Calculated properties

At the DD-r²SCANH with spin-orbit coupling level, Li2CdSiS4 (I-4) shows a calculated band gap of 5.35 eV. Experiment gives Li2CdSiS4 (Pmn21) a band gap of 3.76 eV.
According to GGA-PBE, orthorhombic SrMgAu (Pnma, no. 62) has a bulk modulus of 40 GPa.
According to r²SCAN, orthorhombic indium antimonate (InSbO4) (Cmmm, no. 65) has an energy of formation of -1.70 eV per atom.
According to r²SCAN+U, orthorhombic Sr3Cr10O16 (Cmm2, no. 35) has a density of 4.85 g/cm³, an energy above competing phases of 37 meV/atom and a states at Fermi level of 0.02 per eV per atom.